{"compound": "MoSSe", "space_group": "P-6m2", "system": "under biaxial strain of -2.4% in the (0001) plane, other dimensions fixed", "method": "PBE+D3(BJ)", "mean NN distance [Å]": 2.449, "minimum first-shell coordination distance d_min of Mo [Å]": 2.395, "distance from Mo to its farthest first-shell neighbor [Å]": 2.502}
{"compound": "AgCoCuBi", "space_group": "P3m1", "method": "DFT-PBEsol", "formation energy per atom [eV atom⁻¹]": 0.56}
{"compound": "zinc-blende GaP", "space_group": "F-43m", "method": "GW (G0W0 from PBEsol)", "theoretical bandgap [eV]": 2.06, "experiment": "band gap = 2.26 eV (300 K)"}
{"compound": "SnSSe", "space_group": "C2/m", "system": "uniaxial strain ∥ [010]: +2%", "method": "PET-OMat-S+D3(BJ) (machine-learned potential)", "E(ε) − E(0) [meV per atom]": 2.914, "uniaxial stress (tension positive) [GPa]": 1.831}
{"compound": "Rb6GaAlO6", "space_group": "Cm", "method": "DFT (LDA)", "average volume per atom [Å³ per atom]": 18.2}
{"compound": "InGa3N2As2", "space_group": "Pm", "system": "biaxial ε∥ = +0.75%, (001) plane", "method": "DFT-PBEsol", "theoretical bandgap [eV]": 0.00}
{"compound": "MgBi", "space_group": "P-6m2", "system": "under biaxial strain of +2% in the (0001) plane, other dimensions fixed", "method": "DFT (LDA)", "remark": "without LO-TO splitting", "highest optical phonon frequency at Γ [cm⁻¹]": 192}
{"compound": "HfMoCN", "space_group": "P3m1", "method": "PET-OMAD-S (machine-learned potential)", "remark": "without LO-TO splitting", "highest optical phonon frequency at Γ [cm⁻¹]": 705}
{"compound": "Na3In2F5", "space_group": "I4/mmm", "method": "DFT-HSE06", "theoretical direct band gap [eV]": 2.504}
{"compound": "Ni3Pd3In2", "space_group": "R3m", "system": "pressurized to 3 GPa", "method": "DFT-r2SCAN", "average volume per atom [Å³ per atom]": 14.2}
{"compound": "alpha-Ti", "method": "DFT-r2SCAN", "remark": "doubtful", "average electron speed at the Fermi level [10⁵ m/s]": 2.944}
{"compound": "LiZr2S4", "space_group": "C2/m", "system": "biaxial ε∥ = -1.2%, (100) plane", "method": "DFT-PBE", "average volume per atom [Å³ per atom]": 20.4}
{"compound": "Mg5S4Se", "space_group": "R3m", "method": "DFT (LDA)", "electron effective mass [mₑ]": 0.23}
{"compound": "In7P6As", "space_group": "R3m", "system": "biaxial ε∥ = +0.8%, (0001) plane", "method": "DFT-PBEsol", "average volume per atom [Å³ per atom]": 26.1}
{"compound": "rock-salt PbTe", "space_group": "Fm-3m", "method": "MS2", "G_VRH [GPa]": 27.51, "Hill Young's modulus EH [GPa]": 68.21, "elastic stiffness constant C11 [GPa]": 125.2, "elastic stiffness constant C12 [GPa]": 2.89, "elastic stiffness constant C44 [GPa]": 15.04, "ν (Hill average)": 0.240, "experiment": "shear modulus = 23.1 GPa, Young's modulus = 54.1 GPa (300 K, from measured sound speeds, ultrasonic pulse-echo), C11 = 107.2 GPa (302 K, ultrasonic pulse-echo), C12 = 7.7 GPa (single crystal, 298 K, adiabatic), C44 = 13 GPa (rock salt, 300 K), Poisson's ratio = 0.28 (300 K, ultrasonic pulse-echo)"}
{"compound": "SnPtS4", "system": "two-dimensional structure, under an in-plane biaxial strain of +1.2%", "method": "DFT-PBEsol", "E(ε) − E(0) [meV per atom]": 3.251, "mean in-plane 2D stress (positive = tensile) [N/m]": 1.191}
{"compound": "chalcopyrite CuAlS2", "space_group": "I-42d", "method": "DFT-PBE", "theoretical direct band gap [eV]": 1.617, "experiment": "band gap = 3.5 eV (chalcopyrite)"}
{"compound": "KBiHf2O6", "space_group": "Amm2", "method": "DFT-PBEsol", "theoretical bandgap [eV]": 3.53}
{"compound": "In4PAs2Sb", "space_group": "Amm2", "system": "uniaxial strain ∥ [010]: -0.8%", "method": "DFT-PBE", "distance from In to its farthest first-shell neighbor [Å]": 2.807, "avg. transverse strain εT [%]": 0.216}
{"compound": "RuMoN2", "space_group": "P4/mmm", "method": "HSEsol", "theoretical bandgap [eV]": 0.00}
{"compound": "Ge3S2Se", "space_group": "Immm", "method": "MACE-MPA-0 (machine-learned potential)", "remark": "without LO-TO splitting", "highest optical phonon frequency at Γ [cm⁻¹]": 194}
{"compound": "Cd2SeTe", "space_group": "P3m1", "system": "pressurized to 8 GPa", "method": "bond-order (force field)", "remark": "without LO-TO splitting", "highest optical phonon frequency at Γ [cm⁻¹]": 259}
{"compound": "MnSe2O6", "space_group": "P2_1/c", "system": "uniaxial strain ∥ [001]: -1.5%", "method": "DFT-r2SCAN", "largest on-site spin moment [μB]": 2.817, "E(ε) − E(0) [meV per atom]": 0.580, "uniaxial stress (tension positive) [GPa]": -0.740}
{"compound": "CuC2N2Se2", "space_group": "P-1", "system": "at the lattice parameters of CuC2N2S2", "method": "PBE+D3(BJ)", "net magnetization [μB per atom]": 0.13}